At the SCAN+rVV10 level, HfTiC (R3m) (remark: doubtful: it includes the strain energy of another functional's geometry) shows a formation energy of -0.76 eV/atom. According to r²SCAN+D3(BJ), C₈H₈O₂Te₂ (P1̄) (at 3 GPa) has a density of states within about 0.4 eV of the Fermi level of 0.087 states/eV per atom. At the r²SCAN+D3(BJ) level, Hf1 Se3 (P2₁/m) shows a volume of 23.4 Å³/atom. At the MS1 level, InScGe2O7 (C2) (on the lattice of YScGe2O7) shows an electron effective mass of 0.37 m_e. According to r²SCANh, Cd1 S1 (R3m) has a calculated smallest direct gap of 2.174 eV. Measurements on Cd1 S1 (P63mc) find a band gap of 2.42 eV. According to GGA-PBEsol, Ca1 Fe4 La1 Pb4 (P4/mmm) has a lowest optical phonon at the zone centre (negative if imaginary) of -62.11 cm⁻¹. According to r²SCAN, Co1 Ge1 Ti1 (P6̄2m) has a lattice constant a of 6.175 Å, a lattice constant c of 3.690 Å, a density of 7.337 g/cm³, a mean distance to the nearest neighbour of 2.454 Å, a shortest distance from Co to its first shell of neighbours of 2.380 Å and a longest distance from Co to its first shell of neighbours of 2.953 Å. Experimentally, it has a = 6.222, c = 3.728 Å (Fe2P type). According to PET-OMat-S (machine-learned potential), Ni2In (Cmcm) has a bulk modulus of 136 GPa. At the r²SCAN+D3(BJ) level, O1-NiO₂ (+1.6% strain along the [11̄00] axis, no transverse cell relaxation) (remark: doubtful) shows an electron effective mass of 0.85 m_e. According to SG4, Ge2 Lu2 O5 (P3̄m1) (remark: doubtful) has a mean electronic relative permittivity of 7.324 and a long-wavelength refractive index (mean over directions) of 2.706. According to r²SCAN, In5 N2 P2 Sb1 (R3m) (at 1 GPa) has a change in volume of -1.334 %. According to GGA-PBEsol, InGa2Sb3 (Imm2) has a volume of 30.5 Å³/atom. At the HSE06 level, Au1 Bi1 Sr1 (P6̄m2) shows a density of states within about 0.2 eV of the Fermi level of 0.169 states/eV per atom and a mean Fermi velocity of 4.355 10⁵ m/s. According to GGA-PBEsol, Al2 Nb3 (P4/mbm) has a formation energy of -0.26 eV/atom. According to HSE06, Mg2 Ni1 O3 (P3̄m1) has a magnetic moment of 0.33 μB/atom. According to HSE06, Al2 La2 Mg1 Zn1 (Immm) has a calculated band gap of 0.00 eV.